Relaxed structures from a DFT study of Ga on Sr's site in SrBi2Ta2O9 (Cmc21)

They can include metastable forms and reference structures, such as a clean host or a free molecule. Learned potentials proposed many of the starting structures, and made any amorphous part.

A periodic cell (Bi16GaO72Sr7Ta16, charge +1), relaxed in r2SCAN with forces of up to 0.23 eV/Å left:
112
Lattice="0 0 -11.1166 0 11.1055 -5.5583 12.5713 -2.7764 0" pbc="T T T"
O 1.619 8.396 -15.463
O 10.286 8.41 -15.499
O 6.323 8.399 -15.109
O 8.66 4.574 -14.156
O 0.002 6.691 -14.075
Ta 2.088 6.968 -14.067
O 3.921 7.355 -14.131
Ta 10.495 4.165 -14.034
Sr 12.56 6.951 -13.971
Bi 5.053 9.53 -13.563
Bi 5.041 3.973 -13.548
Bi 7.559 6.76 -13.541
O 10.453 2.605 -12.815
O 2.125 5.419 -12.75
O 10.413 8.222 -12.757
O 10.859 5.474 -12.621
O 1.695 8.268 -12.649
O 6.313 2.703 -12.317
O 6.278 5.465 -12.324
O 6.328 8.254 -12.329
O 8.725 0.91 -11.417
Ga 0.147 1.568 -11.415
O 12.561 1.721 -11.358
O 3.84 3.659 -11.356
O 3.963 9.313 -11.36
Ta 2.037 4.164 -11.258
O 8.609 6.548 -11.321
Ta 2.122 9.688 -11.267
O 0.004 9.945 -11.294
Ta 10.545 1.377 -11.204
Sr 12.558 4.21 -11.21
Ta 10.448 6.939 -11.247
Bi 5.013 1.575 -10.758
Bi 7.53 4.342 -10.77
Bi 5.05 7.138 -10.76
Bi 7.561 -1.211 -10.742
O 1.328 2.56 -10.08
O 10.428 8.431 -9.988
O 2.331 -0.001 -9.889
O 10.447 2.811 -9.942
O 2.104 5.455 -9.854
O 1.733 8.334 -9.883
O 10.97 0.029 -9.83
O 10.848 5.597 -9.845
O 6.28 2.89 -9.561
O 6.282 5.654 -9.556
O 6.324 8.428 -9.557
O 6.278 0.104 -9.545
O 3.827 1.96 -8.664
O 0.009 6.706 -8.566
Ta 10.484 -1.374 -8.474
O 8.639 -0.92 -8.542
Ta 2.026 1.378 -8.502
O 8.647 4.556 -8.475
O 3.926 7.317 -8.538
Sr 0.003 9.722 -8.478
O 12.546 -1.702 -8.409
Sr 12.554 1.416 -8.416
Ta 10.489 4.214 -8.411
Ta 2.082 6.981 -8.415
Bi 7.556 1.219 -7.984
Bi 5.012 4.002 -7.991
Bi 7.548 6.764 -7.999
Bi 5.078 9.569 -7.987
O 10.345 8.115 -7.303
O 2.139 -0.062 -7.19
O 10.509 2.701 -7.176
O 1.689 2.773 -7.137
O 2.08 5.532 -7.119
O 1.607 8.323 -7.055
O 10.857 -0.064 -7.033
O 10.987 5.527 -7.029
O 6.285 -0.089 -6.773
O 6.268 2.677 -6.79
O 6.284 5.478 -6.761
O 6.323 8.238 -6.781
O 8.615 1.025 -5.765
O 3.946 3.768 -5.785
O 3.978 9.322 -5.771
O 0.057 10.739 -5.76
Sr 12.568 -1.399 -5.675
Ta 10.47 1.354 -5.663
Ta 2.101 4.128 -5.687
O 0 4.36 -5.717
O 8.625 6.557 -5.748
Sr 0 6.856 -5.658
Ta 10.415 6.995 -5.675
Ta 2.185 9.765 -5.69
Bi 7.541 -1.189 -5.238
Bi 5.041 1.573 -5.207
Bi 7.538 4.313 -5.209
Bi 5.087 7.079 -5.23
O 2.172 0.055 -4.434
O 10.475 2.886 -4.44
O 2.101 5.602 -4.384
O 1.717 2.808 -4.294
O 10.977 5.659 -4.332
O 10.861 0.085 -4.209
O 6.288 0.086 -3.991
O 6.292 2.881 -4.009
O 6.287 5.632 -3.995
O 0.024 1.057 -3.082
O 3.925 1.847 -2.972
Ta 10.518 -1.432 -2.876
O 8.713 -0.91 -2.865
Ta 2.111 1.341 -2.937
Sr 0.021 4.169 -2.909
Bi 7.59 1.194 -2.403
O 2.297 -0.156 -1.714
O 1.479 2.537 -1.451
O 11.209 -0.352 -1.278
O 6.301 -0.091 -1.217

A periodic cell (Bi16GaO72Sr7Ta16, atomic moments summing to 0.7 μB), relaxed in r2SCAN with forces of up to 0.13 eV/Å left:
112
Lattice="0 0 -11.1166 0 11.1055 -5.5583 12.5713 -2.7764 0" pbc="T T T"
O 10.378 8.353 -15.467
O 1.701 8.351 -15.394
O 6.298 8.415 -15.089
O 8.614 4.538 -14.086
O 3.955 7.311 -14.08
O 12.569 3.913 -14.043
Ta 10.466 4.2 -14.028
Sr 12.569 6.943 -13.996
Ta 2.104 6.976 -14.024
Bi 5.043 3.985 -13.552
Bi 7.544 6.759 -13.513
Bi 5.034 9.535 -13.509
O 10.438 2.648 -12.758
O 2.121 5.429 -12.751
O 10.425 8.245 -12.738
O 1.555 2.666 -12.563
O 10.863 5.481 -12.607
O 1.704 8.264 -12.609
O 6.291 2.679 -12.326
O 6.267 5.456 -12.319
O 6.315 8.239 -12.311
O 8.633 0.949 -11.302
O 12.566 1.609 -11.301
O 3.931 3.725 -11.314
O 8.616 6.544 -11.321
O 12.569 7.179 -11.299
O 3.953 9.325 -11.321
Ga 12.57 -0.682 -11.199
Ta 10.436 1.42 -11.243
Ta 2.129 4.195 -11.242
Sr 0 6.949 -11.203
Ta 10.461 6.934 -11.225
Ta 2.107 9.71 -11.223
Bi 7.547 -1.216 -10.728
Bi 5.025 1.555 -10.742
Bi 7.531 4.347 -10.737
Bi 5.041 7.131 -10.726
O 10.423 8.408 -9.963
O 2.182 0.018 -9.899
O 11.021 -0.008 -9.909
O 1.546 2.768 -9.909
O 10.441 2.821 -9.948
O 2.13 5.591 -9.942
O 10.865 5.593 -9.843
O 1.704 8.366 -9.843
O 6.267 0.088 -9.531
O 6.288 2.871 -9.547
O 6.274 5.648 -9.537
O 6.302 8.434 -9.53
O 8.673 -0.926 -8.591
O 3.892 1.85 -8.59
O 0.001 6.683 -8.551
Ta 10.511 -1.389 -8.466
Ta 2.057 1.39 -8.464
O 8.621 4.541 -8.534
O 3.948 7.321 -8.533
O 12.567 -1.669 -8.412
Sr 12.569 1.42 -8.393
Ta 10.472 4.193 -8.422
Ta 2.095 6.969 -8.421
Sr -0.001 9.72 -8.411
Bi 7.546 1.208 -7.956
Bi 5.023 3.987 -7.965
Bi 7.563 6.754 -7.934
Bi 5.003 9.525 -7.924
O 2.141 -0.077 -7.171
O 10.462 2.684 -7.185
O 2.111 5.465 -7.178
O 10.417 8.179 -7.231
O 10.865 -0.045 -7.069
O 1.698 2.734 -7.07
O 10.89 5.47 -7.054
O 1.681 8.249 -7.054
O 6.279 -0.103 -6.758
O 6.272 2.666 -6.765
O 6.279 5.451 -6.756
O 6.295 8.22 -6.751
O 8.614 1.01 -5.761
O 3.949 3.771 -5.752
O 8.66 6.503 -5.784
O 3.911 9.287 -5.784
Sr 12.568 -1.396 -5.66
Ta 10.465 1.366 -5.667
O 12.569 1.626 -5.727
Ta 2.1 4.142 -5.665
Ta 10.514 6.976 -5.671
O 12.569 7.103 -5.72
Ta 2.058 9.754 -5.668
Sr 12.569 4.158 -5.635
Bi 7.541 -1.211 -5.164
Bi 5.015 1.573 -5.181
Bi 7.555 4.358 -5.196
Bi 5.023 7.12 -5.181
O 2.138 0.073 -4.397
O 10.462 2.845 -4.394
O 2.107 5.619 -4.389
O 10.863 0.05 -4.271
O 1.696 2.824 -4.272
O 10.868 5.579 -4.277
O 6.269 0.104 -3.982
O 6.293 2.863 -3.981
O 6.278 5.636 -3.983
O 12.566 -1.673 -3.065
Ta 10.509 -1.398 -2.873
O 8.668 -0.968 -2.947
Ta 2.056 1.381 -2.874
Sr 12.568 1.419 -2.91
O 3.895 1.811 -2.949
Bi 7.517 1.201 -2.427
O 2.147 -0.144 -1.665
O 11.008 -0.114 -1.445
O 6.27 -0.102 -1.2

A periodic cell (Bi16GaO72Sr7Ta16, charge +1), relaxed in HSE06:
112
Lattice="0 0 -11.1166 0 11.1055 -5.5583 12.5713 -2.7764 0" pbc="T T T"
O 1.595 8.428 -15.465
O 10.351 8.395 -15.486
O 6.273 8.46 -15.116
O 8.696 4.591 -14.156
O 0.003 6.692 -14.11
O 3.886 7.373 -14.144
Ta 10.52 4.155 -14.035
Ta 2.061 6.932 -14.036
Sr 0.007 9.775 -14
Bi 5.036 3.977 -13.462
Bi 7.549 6.754 -13.477
Bi 5.012 9.499 -13.507
O 10.499 2.648 -12.796
O 2.077 5.424 -12.792
O 10.488 8.246 -12.742
O 10.906 5.493 -12.641
O 1.669 8.271 -12.643
O 1.468 2.444 -12.464
O 6.282 2.663 -12.311
O 6.315 5.422 -12.325
O 6.259 8.205 -12.334
O 8.742 0.931 -11.454
O 3.833 3.704 -11.448
O 8.65 6.551 -11.359
O 3.925 9.315 -11.372
O 0 4.454 -11.342
Ta 10.483 6.913 -11.28
Ta 2.094 9.689 -11.281
O 0.004 9.953 -11.266
Ta 10.553 1.36 -11.186
Ta 2.021 4.135 -11.188
Sr 0.002 6.95 -11.205
Bi 7.556 -1.202 -10.694
Bi 5.022 1.581 -10.681
Bi 7.529 4.361 -10.7
Bi 5.027 7.137 -10.687
O 10.455 2.84 -9.967
O 2.116 5.611 -9.966
O 10.439 8.424 -9.991
O 2.197 0.054 -9.921
O 10.857 5.596 -9.859
O 1.719 8.37 -9.862
O 10.878 0.115 -9.764
O 1.688 2.888 -9.767
O 6.339 0.155 -9.57
O 6.242 2.939 -9.566
O 6.31 5.699 -9.56
O 6.253 8.475 -9.567
O 3.912 1.808 -8.552
O 0.004 6.702 -8.564
Ta 10.514 -1.372 -8.487
O 8.66 -0.953 -8.528
Ta 2.061 1.407 -8.489
O 8.667 4.553 -8.507
O 3.912 7.315 -8.536
Sr 0.007 9.655 -8.507
O 12.569 -1.612 -8.447
Sr 0.002 4.161 -8.374
Ta 10.498 4.193 -8.431
Ta 2.08 6.967 -8.434
Bi 7.576 1.169 -7.94
Bi 5.02 3.963 -7.915
Bi 7.535 6.735 -7.919
Bi 5.074 9.547 -7.931
O 10.293 8.18 -7.274
O 2.085 -0.077 -7.176
O 10.518 2.701 -7.168
O 2.063 5.481 -7.165
O 10.962 5.531 -7.056
O 1.627 8.307 -7.056
O 10.872 -0.068 -7.012
O 1.707 2.709 -7.015
O 6.302 -0.124 -6.784
O 6.264 2.629 -6.788
O 6.309 5.417 -6.767
O 6.275 8.198 -6.777
O 12.556 7.816 -5.903
O 8.644 1.01 -5.773
O 3.932 3.793 -5.769
O 8.645 6.556 -5.761
Sr 0.003 1.371 -5.67
Ta 10.481 1.353 -5.67
Ta 2.096 4.131 -5.671
O 0.005 4.354 -5.688
Sr 0.004 6.874 -5.664
Ta 10.435 6.983 -5.683
O 3.943 9.344 -5.739
Ta 2.158 9.751 -5.683
Bi 7.485 -1.195 -5.205
Bi 5.088 1.588 -5.202
Bi 5.065 7.107 -5.15
Bi 7.548 4.343 -5.13
O 2.147 0.086 -4.422
O 10.482 2.871 -4.428
O 2.098 5.643 -4.423
O 10.986 5.662 -4.348
O 10.863 0.061 -4.202
O 1.718 2.831 -4.202
O 6.292 0.123 -4.02
O 6.279 2.911 -4.015
O 6.324 5.694 -3.999
Ta 10.373 -1.44 -2.954
Ta 2.202 1.337 -2.951
O 8.607 -0.965 -2.943
O 0.002 0.995 -2.917
O 3.97 1.807 -2.917
Sr 0.003 4.17 -2.881
Bi 7.544 1.217 -2.348
O 2.264 -0.147 -1.702
O 11.104 -0.335 -1.347
O 6.32 -0.129 -1.218
Ga 0.002 1.24 -0.999

A periodic cell (Bi16GaO72Sr7Ta16, net moment 1 μB), relaxed in HSE06:
112
Lattice="0 0 -11.1166 0 11.1055 -5.5583 12.5713 -2.7764 0" pbc="T T T"
O 10.455 8.47 -15.625
O 1.673 8.377 -15.444
O 6.25 8.452 -15.135
O 3.91 7.298 -14.157
O 12.558 3.922 -14.13
O 8.642 4.526 -14.139
Ta 10.482 4.159 -14.006
Ta 2.074 6.933 -14.015
Sr -0.001 9.656 -13.963
Bi 7.528 6.722 -13.467
Bi 5.028 9.517 -13.464
Bi 4.989 3.952 -13.443
O 10.479 2.691 -12.764
O 10.522 8.219 -12.803
O 1.708 2.753 -12.667
O 2.073 5.484 -12.749
O 10.875 5.475 -12.638
O 1.683 8.263 -12.648
O 6.252 2.617 -12.334
O 6.299 5.39 -12.328
O 6.23 8.147 -12.35
O 8.649 1.009 -11.386
O 3.911 3.788 -11.369
O 8.647 6.554 -11.369
O 3.912 9.333 -11.365
O 12.561 1.648 -11.29
O 12.561 7.154 -11.312
Ta 10.506 1.332 -11.234
Ta 2.053 4.112 -11.226
Sr 0.001 6.928 -11.213
Ta 10.484 6.929 -11.223
Ta 2.074 9.711 -11.225
Ga 12.405 -1.869 -10.724
Bi 7.497 -1.23 -10.725
Bi 5.051 1.565 -10.707
Bi 7.54 4.339 -10.689
Bi 5.021 7.119 -10.707
O 2.221 0.064 -9.98
O 10.455 2.86 -9.983
O 2.088 5.632 -9.969
O 10.451 8.416 -10.014
O 1.679 8.378 -9.856
O 10.796 0.078 -9.805
O 1.769 2.852 -9.807
O 10.873 5.61 -9.85
O 6.308 0.126 -9.579
O 6.262 2.907 -9.564
O 6.309 5.691 -9.572
O 6.26 8.441 -9.561
O 0.002 1.059 -8.795
O 8.654 4.558 -8.556
O 8.594 -1.084 -8.507
Ta 2.142 1.389 -8.473
Sr 12.57 1.378 -8.463
O 3.963 1.73 -8.498
O 12.554 3.918 -8.543
Ta 10.486 4.145 -8.472
Ta 2.071 6.939 -8.459
O 3.903 7.338 -8.538
Ta 10.407 -1.379 -8.446
Sr -0.001 9.725 -8.425
Bi 7.514 1.192 -7.894
Bi 5.017 3.954 -7.892
Bi 7.512 6.734 -7.943
Bi 5.028 9.507 -7.946
O 10.414 8.173 -7.266
O 2.026 -0.081 -7.206
O 10.464 2.679 -7.208
O 2.075 5.467 -7.196
O 10.923 -0.11 -7.092
O 1.626 2.676 -7.098
O 10.913 5.501 -7.052
O 1.631 8.283 -7.062
O 6.301 -0.163 -6.786
O 6.26 2.627 -6.771
O 6.294 5.403 -6.788
O 6.268 8.196 -6.79
O 8.662 0.959 -5.813
O 12.555 1.618 -5.787
O 3.892 3.745 -5.825
O 8.603 6.566 -5.75
O 3.95 9.309 -5.791
Ta 10.5 1.36 -5.67
Ta 2.055 4.123 -5.679
Sr 0 6.9 -5.655
Ta 10.412 6.893 -5.708
Ta 2.142 9.702 -5.684
O 0.005 10.149 -5.667
Sr 0.002 1.347 -5.627
Bi 7.567 -1.195 -5.113
Bi 4.992 1.547 -5.089
Bi 7.503 4.311 -5.117
Bi 5.026 7.102 -5.132
O 2.1 0.068 -4.428
O 10.462 2.837 -4.431
O 2.077 5.594 -4.419
O 10.891 0.045 -4.306
O 1.667 2.81 -4.313
O 10.874 5.621 -4.315
O 6.303 0.111 -3.996
O 6.235 2.898 -4.004
O 6.288 5.669 -4.001
O 12.564 -1.659 -3.052
O 8.664 -0.998 -3.027
O 3.894 1.763 -3.028
Ta 10.515 -1.389 -2.859
Sr -0.001 4.157 -2.854
Ta 2.04 1.39 -2.846
Bi 7.571 1.182 -2.332
O 2.15 -0.139 -1.682
O 10.855 -0.043 -1.541
O 6.309 -0.149 -1.221

A periodic cell (Bi16GaO72Sr7Ta16, charge -1), relaxed in HSE06 with forces of up to 0.18 eV/Å left:
112
Lattice="0 0 -11.1166 0 11.1055 -5.5583 12.5713 -2.7764 0" pbc="T T T"
O 10.425 8.362 -15.497
O 1.692 8.369 -15.434
O 6.253 8.481 -15.127
O 8.651 4.553 -14.13
O 0.002 6.689 -14.114
O 3.923 7.329 -14.13
Ta 10.493 4.185 -14.021
Ta 2.082 6.962 -14.021
Sr 0 9.73 -14.021
Bi 5.011 3.961 -13.458
Bi 7.548 6.74 -13.467
Bi 5.025 9.521 -13.456
O 10.476 2.718 -12.757
O 2.097 5.493 -12.758
O 10.475 8.259 -12.753
O 1.713 2.769 -12.688
O 10.901 5.511 -12.656
O 1.674 8.287 -12.655
O 6.316 5.397 -12.35
O 6.249 2.62 -12.346
O 6.257 8.174 -12.347
O 8.655 1.002 -11.355
O 3.916 3.773 -11.357
O 8.657 6.539 -11.364
O 3.916 9.318 -11.361
O 0.001 4.442 -11.326
O 0.002 9.973 -11.327
Ga -0.001 1.394 -11.167
Ta 10.504 1.369 -11.244
Ta 2.068 4.145 -11.243
Sr 0.002 6.945 -11.23
Ta 10.492 6.944 -11.241
Ta 2.08 9.722 -11.24
Bi 7.545 -1.188 -10.678
Bi 5.019 1.59 -10.674
Bi 7.546 4.361 -10.684
Bi 5.028 7.134 -10.682
O 10.47 2.856 -9.989
O 2.104 5.636 -9.993
O 10.457 8.401 -9.986
O 2.152 0.036 -9.941
O 10.899 5.605 -9.873
O 1.676 8.383 -9.87
O 10.864 0.071 -9.847
O 1.708 2.85 -9.845
O 6.314 0.149 -9.563
O 6.255 2.925 -9.566
O 6.321 5.702 -9.57
O 6.258 8.477 -9.568
O 8.652 -0.994 -8.564
O 3.921 1.783 -8.568
O 8.655 4.553 -8.582
O 0.002 6.68 -8.565
O 3.921 7.331 -8.579
Ta 10.496 -1.373 -8.473
O 0.003 1.141 -8.498
Ta 2.075 1.405 -8.474
Ta 10.497 4.18 -8.469
Ta 2.078 6.955 -8.469
Sr 0.003 4.167 -8.448
Sr 0.001 9.736 -8.432
Bi 7.549 1.19 -7.894
Bi 5.023 3.964 -7.9
Bi 7.561 6.739 -7.899
Bi 5.017 9.517 -7.896
O 2.102 -0.071 -7.198
O 10.477 2.697 -7.212
O 2.099 5.471 -7.213
O 10.451 8.221 -7.233
O 10.887 -0.048 -7.089
O 1.688 2.726 -7.085
O 10.895 5.488 -7.096
O 1.68 8.262 -7.095
O 6.318 -0.152 -6.782
O 6.254 2.627 -6.783
O 6.321 5.402 -6.788
O 6.257 8.175 -6.785
O 8.651 1.01 -5.8
O 3.922 3.785 -5.8
O 0.001 4.42 -5.774
O 8.668 6.529 -5.813
O 3.906 9.306 -5.817
O 0.002 9.885 -5.759
Sr 0 1.389 -5.675
Ta 10.492 1.377 -5.685
Ta 2.082 4.154 -5.685
Sr 0.002 6.944 -5.665
Ta 10.507 6.947 -5.688
Ta 2.064 9.725 -5.688
Bi 7.558 -1.198 -5.108
Bi 5.018 1.575 -5.111
Bi 7.544 4.363 -5.128
Bi 5.022 7.141 -5.128
O 2.113 0.075 -4.43
O 10.473 2.847 -4.419
O 2.101 5.626 -4.422
O 10.887 0.049 -4.325
O 1.687 2.827 -4.322
O 10.883 5.59 -4.319
O 6.32 0.149 -4.005
O 6.251 2.924 -4.004
O 6.318 5.704 -4.012
O 0 1.138 -3.076
O 8.666 -1.004 -3.028
O 3.907 1.769 -3.025
Ta 10.515 -1.371 -2.885
Ta 2.058 1.406 -2.885
Sr 0 4.173 -2.886
Bi 7.554 1.186 -2.339
O 2.12 -0.11 -1.677
O 10.858 -0.007 -1.572
O 6.321 -0.156 -1.225

A periodic cell (Bi16GaO72Sr7Ta16, net moment 1 μB), relaxed in HSE06:
112
Lattice="0 0 -11.1166 0 11.1055 -5.5583 12.5713 -2.7764 0" pbc="T T T"
O 10.411 8.337 -15.468
O 1.687 8.352 -15.419
O 6.261 8.47 -15.105
O 8.65 4.544 -14.121
O 0.003 6.691 -14.064
O 3.927 7.32 -14.114
Ta 10.489 4.203 -14.041
Ta 2.086 6.98 -14.04
Sr 0.002 9.721 -14.006
Bi 5.047 3.967 -13.498
Bi 7.541 6.749 -13.46
Bi 5.037 9.526 -13.453
O 10.457 2.671 -12.758
O 2.115 5.445 -12.762
O 10.443 8.269 -12.742
O 1.535 2.674 -12.592
O 10.881 5.495 -12.639
O 1.695 8.27 -12.637
O 6.252 2.631 -12.347
O 6.313 5.41 -12.338
O 6.275 8.192 -12.33
O 8.674 0.944 -11.331
Ta 10.463 1.432 -11.258
O 3.894 3.716 -11.343
Ta 2.107 4.208 -11.26
O 0 4.4 -11.332
O 8.65 6.548 -11.349
O 3.926 9.332 -11.35
O 0.002 9.962 -11.327
Ga 0.001 2.095 -11.219
Ta 10.482 6.941 -11.237
Sr 0.002 6.958 -11.222
Ta 2.093 9.718 -11.237
Bi 7.549 -1.192 -10.677
Bi 5.023 1.581 -10.689
Bi 7.534 4.37 -10.688
Bi 5.045 7.15 -10.67
O 10.46 2.807 -9.953
O 2.118 5.585 -9.957
O 10.446 8.393 -9.967
O 2.156 0.011 -9.912
O 11.051 -0.013 -9.945
O 1.52 2.765 -9.944
O 10.884 5.59 -9.874
O 1.695 8.369 -9.872
O 6.248 2.927 -9.565
O 6.318 5.7 -9.556
O 6.263 8.49 -9.552
O 6.313 0.144 -9.548
O 8.71 -0.917 -8.627
O 3.861 1.858 -8.63
O 8.656 4.549 -8.564
O 0.005 6.687 -8.581
O 3.921 7.324 -8.563
Ta 10.534 -1.387 -8.477
Ta 2.039 1.391 -8.478
O -0.001 1.102 -8.429
Sr 0 4.207 -8.416
Ta 10.494 4.196 -8.435
Ta 2.08 6.971 -8.434
Sr 0.002 9.72 -8.434
Bi 7.549 1.194 -7.905
Bi 5.023 3.974 -7.917
Bi 7.568 6.744 -7.878
Bi 5.001 9.512 -7.866
O 2.13 -0.061 -7.186
O 10.488 2.707 -7.189
O 2.094 5.479 -7.191
O 10.439 8.198 -7.23
O 10.885 -0.031 -7.103
O 1.686 2.744 -7.101
O 10.906 5.482 -7.087
O 1.671 8.256 -7.085
O 6.334 -0.157 -6.776
O 6.221 2.611 -6.787
O 6.328 5.4 -6.776
O 6.257 8.175 -6.766
O 8.652 1.013 -5.788
O 3.92 3.771 -5.781
O 0.003 4.408 -5.758
O 8.69 6.504 -5.806
O 3.886 9.291 -5.806
Sr -0.001 1.381 -5.681
Ta 10.49 1.37 -5.678
Ta 2.081 4.145 -5.677
Sr 0.002 6.935 -5.655
Ta 10.534 6.98 -5.679
Ta 2.042 9.757 -5.678
O 0 9.864 -5.749
Bi 7.548 -1.191 -5.109
Bi 5.014 1.599 -5.132
Bi 7.562 4.383 -5.141
Bi 5.021 7.145 -5.124
O 2.123 0.069 -4.41
O 10.491 2.834 -4.399
O 2.089 5.613 -4.402
O 10.888 0.046 -4.303
O 1.68 2.824 -4.3
O 10.89 5.574 -4.303
O 6.322 0.165 -4.002
O 6.249 2.919 -3.997
O 6.32 5.691 -4.002
O 12.569 -1.679 -3.094
O 8.704 -0.962 -2.978
O 3.863 1.82 -2.976
Ta 10.532 -1.397 -2.884
Ta 2.039 1.38 -2.884
Sr 12.57 1.429 -2.928
Bi 7.522 1.187 -2.377
O 2.129 -0.132 -1.675
O 11.029 -0.1 -1.477
O 6.311 -0.147 -1.223

A periodic cell (Bi16GaO72Sr7Ta16, charge +1), relaxed in DD-RSH-CAM with forces of up to 0.10 eV/Å left:
112
Lattice="0 0 -11.1166 0 11.1055 -5.5583 12.5713 -2.7764 0" pbc="T T T"
O 1.582 8.422 -15.49
O 10.385 8.375 -15.469
O 6.233 8.505 -15.119
O 8.725 4.588 -14.175
O 3.856 7.375 -14.167
O 0.004 6.707 -14.123
Ta 10.54 4.153 -14.039
Ta 2.041 6.931 -14.041
Sr 0.007 9.775 -14.015
Bi 5.033 3.959 -13.408
Bi 7.547 6.743 -13.418
Bi 5.006 9.485 -13.449
O 10.531 2.677 -12.781
O 2.046 5.454 -12.779
O 10.917 5.507 -12.664
O 1.659 8.284 -12.666
O 10.516 8.269 -12.725
O 1.449 2.455 -12.492
O 6.243 2.613 -12.313
O 6.355 5.372 -12.325
O 6.216 8.156 -12.336
O 8.774 0.933 -11.47
O 3.801 3.702 -11.463
O 0.001 4.445 -11.352
O 8.678 6.549 -11.378
O 3.896 9.312 -11.392
Ta 10.503 6.908 -11.288
Ta 2.072 9.685 -11.289
O 0.003 9.943 -11.28
Ta 10.576 1.356 -11.188
Ta 2.001 4.131 -11.19
Sr 0.003 6.944 -11.22
Bi 7.562 -1.196 -10.632
Bi 5.018 1.591 -10.619
Bi 7.533 4.373 -10.643
Bi 5.012 7.144 -10.629
O 10.492 2.815 -9.955
O 2.08 5.587 -9.954
O 10.471 8.4 -9.979
O 2.167 0.035 -9.906
O 10.87 5.583 -9.881
O 1.708 8.358 -9.882
O 10.893 0.1 -9.787
O 1.675 2.873 -9.79
O 6.382 0.203 -9.572
O 6.2 2.988 -9.57
O 6.349 5.748 -9.561
O 6.206 8.521 -9.572
O 8.691 -0.952 -8.554
O 3.882 1.804 -8.572
O 0.004 6.714 -8.575
O 3.881 7.309 -8.557
Ta 10.537 -1.374 -8.493
Ta 2.041 1.404 -8.497
O 8.696 4.552 -8.532
Sr 0.005 9.657 -8.527
O 12.569 -1.608 -8.444
Sr 0.002 4.166 -8.388
Ta 10.517 4.195 -8.436
Ta 2.057 6.968 -8.438
Bi 7.587 1.157 -7.883
Bi 5.018 3.954 -7.859
Bi 7.538 6.725 -7.865
Bi 5.068 9.539 -7.874
O 10.315 8.204 -7.264
O 2.057 -0.056 -7.161
O 10.548 2.724 -7.157
O 2.03 5.502 -7.154
O 10.97 5.543 -7.079
O 1.616 8.319 -7.079
O 10.884 -0.052 -7.039
O 1.697 2.724 -7.041
O 6.344 -0.173 -6.79
O 6.227 2.583 -6.793
O 6.348 5.372 -6.771
O 6.231 8.15 -6.782
O 12.557 7.821 -5.923
O 8.676 1.007 -5.792
O 3.901 3.797 -5.786
O 8.671 6.568 -5.776
O 3.913 9.352 -5.762
Sr 0.004 1.367 -5.694
Ta 10.504 1.352 -5.679
Ta 2.073 4.131 -5.679
O 0.004 4.348 -5.706
Sr 0.002 6.874 -5.675
Ta 10.454 6.989 -5.691
Ta 2.136 9.757 -5.69
Bi 7.49 -1.183 -5.148
Bi 5.091 1.602 -5.149
Bi 7.555 4.358 -5.073
Bi 5.057 7.12 -5.092
O 2.116 0.065 -4.412
O 10.516 2.846 -4.412
O 2.063 5.619 -4.407
O 10.997 5.656 -4.373
O 10.886 0.044 -4.232
O 1.697 2.815 -4.231
O 6.333 0.17 -4.028
O 6.247 2.955 -4.016
O 6.358 5.736 -4.001
Ta 10.395 -1.442 -2.965
O 8.637 -0.962 -2.976
Ta 2.182 1.336 -2.962
O 0.003 0.991 -2.919
O 3.941 1.815 -2.95
Sr 0.003 4.175 -2.895
Bi 7.551 1.2 -2.296
O 2.243 -0.123 -1.694
O 11.123 -0.324 -1.375
O 6.365 -0.177 -1.223
Ga 0.002 1.245 -1.021
